Simulation summary

compound	space group	system	theory	remark	result	experimental value
CsCl-type HfCo	-	-	DFT (PBEsol)	not the ground state	a 3.111 Å; ρ_calc 13.10 g/cm^3; average distance from each atom to its closest neighbor 2.694 Å; shortest center-to-vertex distance in the Co coordination polyhedron 2.694 Å; longest Co–X distance (X = first-shell neighbor) 2.694 Å	a = 3.164 Å (diffraction)
SnPN3	Amm2	-	MACE-MPA-0 (machine-learned potential)	-	mean atomic volume 14.2 Å3/atom	-
HgZn3S3Se	P3m1	+2% uniaxial strain along [1-100]	optB88-vdW	-	average electron effective mass 0.12 m_0	-
MoReS2Se2	P-6m2	-0.8% biaxial strain in the (0001) plane	PBE+D3(BJ)	-	a 3.128 Å; cell parameter along the c axis 12.62 Å; ρ_calc 7.832 g/cm^3; average distance from each atom to its closest neighbor 2.467 Å; shortest center-to-vertex distance in the Se coordination polyhedron 2.537 Å; longest Se–X distance (X = first-shell neighbor) 2.537 Å	-
fcc NiH	-	-	DFT (PBE)	-	mean atomic volume 6.4 Å3/atom	-
NaLiTa2O6	R3	-	DFT (PBEsol)	-	computed E_gap 3.29 eV	-
LiAgF2	P4/mmm	-	DFT (PBEsol)	-	enthalpy of formation -1.85 eV per atom	-
Co6HfZr2Si6	C2/m	+0.75% uniaxial strain along [100]	DFT (PBE)	-	longest Si–X distance (X = first-shell neighbor) 2.366 Å; average strain perpendicular to the loading direction -0.201 %	-
W3MoGeSi7	Cm	-	PET-MAD-S 1.6 (machine-learned potential)	without LO-TO splitting	highest optical phonon frequency at Γ 437 1/cm	-
Ba2In2MnO6	I4/mmm	-	DFT (PBE)	doubtful	density of states within about 0.4 eV of the Fermi energy 0.151 states/eV per atom; degree of spin polarisation around E_F -19.31 %	-
TiPO4	Cmcm	-1% biaxial strain in the (010) plane	DFT (PBEsol)	-	longest O–X distance (X = first-shell neighbor) 1.579 Å; strain perpendicular to the (010) plane 0.899 %	-
BiVSe4	P-6m2	-	r2SCAN+rVV10	doubtful: it includes the strain energy of another functional's geometry	enthalpy of formation -0.30 eV per atom	-
Ca2CuSbO4	P4/mmm	-	DFT (PBE)	-	enthalpy of formation -1.69 eV per atom	-
SnGe7SSe7	Pm	+1.5% uniaxial strain along [001]	optB88-vdW	doubtful	average electron effective mass 0.33 m_0	-
β-Mn2V2O7	-	+3% biaxial strain in the (100) plane, other dimensions held	B3LYP	-	computed E_gap 2.09 eV	unstrained Mn2V2O7 (beta, monoclinic thortveitite-like, C2/m): band gap = 1.75 eV (powder, UV-vis diffuse reflectance)
RuPt2NiSi4	Pm	-	DFT (PBE)	-	density of states within about 0.2 eV of the Fermi energy 0.390 states/eV per atom; maximum local spin moment 0.000 μB	-
In2GeSiO7	Cm	+1% uniaxial strain along [010]	DFT (LDA)	-	computed direct band gap 2.308 eV	-
LiZnSb	P4/nmm	-	LAK	doubtful	density of states within about 0.2 eV of the Fermi energy 0.036 states/eV per atom	-
Nb2MnCoSb2	R3m	-1.5% uniaxial strain along [11-20]	DFT (PBE)	-	energy difference ΔE with respect to the unstrained lattice 2.379 meV/atom; uniaxial stress (tension positive) -2.814 GPa	-
Cu2ZnHfSe4	I-4	-	DFT (PBEsol)	-	a 5.623 Å; cell parameter along the c axis 11.34 Å; ρ_calc 6.361 g/cm^3; average distance from each atom to its closest neighbor 2.421 Å; shortest center-to-vertex distance in the Se coordination polyhedron 2.400 Å; longest Se–X distance (X = first-shell neighbor) 2.524 Å	-
2H-SnS2	P-3m1	-	DFT (LDA)	-	computed direct band gap 1.434 eV	smallest direct gap = 2.88 eV (CdI2 type (C6), direct transition, optical absorption)
HfSnTe2Se2	-	sheet	DFT (PBEsol)	doubtful	WF 5.35 eV	-
Ni4GeSi3	Pmc2_1	-	SevenNet-0 (machine-learned potential)	without LO-TO splitting	highest optical phonon frequency at Γ 357 1/cm	-
wurtzite BeTe	P63mc	+0.75% uniaxial strain along [11-20]	HSE06@PBE	-	computed E_gap 2.73 eV	unstrained BeTe (zinc blende, F-43m): band gap = 2.8 eV (300 K, indirect, optical reflection)